Within r2SCAN+rVV10, NiPS3 (nickel phosphorus trisulfide) (C2/m) (-0.5% biaxial strain parallel to (001)) is found to have a volume of 18.3 Å³ per atom.
Experiment gives BaFCl (P4/nmm) at ambient pressure a volume of 23.25 Å³/atom (diffraction). Within SevenNet-0+D3(BJ) (machine-learned potential), BaFCl (F-43m) (external pressure of 4 GPa) is found to have a volume of 24.4 Å³ per atom.
CoCu (P-6m2) (-2.4% biaxial strain in the (11-20) plane, other dimensions held) was studied in DFT-PBEsol, where its calculated band gap equals 0.00 eV.
Th2Ag (I4/mcm) (same cell size and shape as Th2Cu) was studied in DFT-r2SCAN (remark: without LO-TO splitting), where its highest zone-center phonon frequency equals 174 cm⁻¹.
Within PBE+D4, Si2P2O (Cmc21) is found to have a volume of 17.4 Å³ per atom.
Within DFT (LDA), CoPtSi4 (P4/mmm) (same cell size and shape as CoNiSi4) is found to have a density of states within about 0.2 eV of the Fermi level of 0.183 states/eV per atom.
CaLaMn2O6 (Fm-3m) was studied in DFT-PBEsol, where its formation energy equals -2.57 eV per atom.
germanium-IV was studied in Tersoff (force field), where its energy relative to the P63/mmc structure equals 262.9 meV/atom.
Measurements on unstrained MgO (Fm-3m) find an electronic permittivity of 3.01 (single crystal, two-oscillator Lorentz fit, IR reflectance dispersion analysis) and a refractive index of 1.74 (mean index). MgO (magnesium oxide) (+3% biaxial strain parallel to (001)) was studied in DFT-PBE, where its lowest optical phonon at the zone centre (negative if imaginary) equals 274.8 cm⁻¹, its mean electronic relative permittivity equals 3.294, its long-wavelength refractive index (mean over directions) equals 1.815 and its birefringence (extraordinary less ordinary index) equals -0.030.
ZrTi3O8 (Pm) (under uniaxial strain of +2% in the [100] direction, other dimensions fixed) was studied in PET-OMat-S (machine-learned potential), where its energy relative to the unstrained cell equals 2.648 meV/atom and its uniaxial stress, positive in tension equals 2.575 GPa.
Within DFT-PBEsol, Ti2CoCu (P4/mmm) (+1% biaxial strain parallel to (100)) is found to have a density of states within about 0.2 eV of the Fermi level of 1.257 states/eV per atom, a spin polarisation near the Fermi level of 5.39 % and a largest spin moment on one atom of 0.606 μB.
rock-salt tantalum carbide was studied in DFT-r2SCAN (remark: without LO-TO splitting), where its highest zone-center phonon frequency equals 541 cm⁻¹.
In the lab, MnTe (hexagonal, P63/mmc) shows a density of 6.2 g/cm³. Within DFT (LDA), MnTe (manganese telluride) (Fm-3m) is found to have a density of 7.385 g/cm³, a mean distance to the nearest neighbour of 2.738 Å, a lattice constant a of 5.476 Å and a mean distance from the Te site to its 6 nearest neighbours of 2.738 Å.
Within DFT-PBE, GeSiC2 (P-6m2) (-1% [0001] uniaxial strain) is found to have a calculated band gap of 1.30 eV.
Within DFT-r2SCAN, AlBP2 (P3m1) is found to have a volume of 16.0 Å³ per atom.
Within optB86b-vdW, PtTe2 (P-3m1) is found to have a lowest optical phonon at the zone centre (negative if imaginary) of 102.5 cm⁻¹.
PbSrZr2O6 (Cm) was studied in MACE-MPA-0 (machine-learned potential), where its bulk modulus equals 125 GPa.
Within r2SCAN+D3(BJ), HgI (mercurous iodide) (Fm-3m) is found to have a density of states within about 0.2 eV of the Fermi level of 0.586 states/eV per atom, a mean Fermi velocity of 6.799 10⁵ m/s and an energy relative to the I4/mmm structure of 200.9 meV/atom.
Within DFT-PBE, Li8CoO6 (P63cm) is found to have a formation energy of -1.72 eV per atom.
Within DFT-PBEsol, α-iron(III) fluoride (under +3.38% shear between [11-20] and [1-100]) is found to have a net magnetic moment of 0.00 μB per atom.
When unstrained TiN (rock-salt, Fm-3m) is measured, the bulk modulus is 318 GPa. Within DFT-r2SCAN, TiN (titanium nitride) (same cell size and shape as ZrN) is found to have a bulk modulus of 88 GPa.
Experiment gives unstrained ZrO2 (P21/c) a volume of 11.73 Å³/atom (298 K, diffraction). Within DFT-PBE, monoclinic zirconium dioxide (P21/c) (+1.5% biaxial strain parallel to (001)) is found to have a volume of 12.1 Å³ per atom.
Within DFT-PBEsol, TaMo2WAs6 (Cm) (-1.5% [010] uniaxial strain) is found to have a density of states within about 0.2 eV of the Fermi level of 0.465 states/eV per atom, an energy relative to the unstrained cell of 1.067 meV/atom and a uniaxial stress, positive in tension of -1.403 GPa.
Experimentally, Ni (Fm-3m) has a saturation moment per atom of 0.6 μB (fcc). Ni (nickel) was studied in DFT-PBEsol, where its net magnetic moment equals 0.58 μB per atom.